Calculated properties

Calculations on a neutral oxygen vacancy (VO) (site 4 of 4) in BaGa4O7 (No. 15) (24-atom simulation cell) with N12-SX yield a theoretical largest gap near E_F of 3.736 eV and a theoretical E_LUMO − E_HOMO of 3.736 eV. With r²SCAN, we obtain for Si substituting for P in Be2Sn2PAs3 (C2) (1 in 6) a theoretical largest gap near E_F of 0.909 eV and a theoretical E_LUMO − E_HOMO of 0.000 eV. With LDA, we obtain for a silicon dopant on a bismuth site (SiBi) in GeBi2Te4 (No. 166) (site fraction 1/8) a theoretical largest gap near E_F of 0.398 eV and a theoretical E_LUMO − E_HOMO of 0.000 eV. In the lab, undoped GeBi2Te4 (R-3m) shows a band gap of 0.2 eV (0 K). With LDA, we obtain for an iodine dopant on a sulfur site (IS) (site 2 of 3) in orthorhombic Cu3AsS4 (site fraction 1/16) a theoretical largest gap near E_F of 0.955 eV and a theoretical E_LUMO − E_HOMO of 0.000 eV. In experiments on undoped Cu3AsS4 (Pmn21), the band gap is 1.36 eV.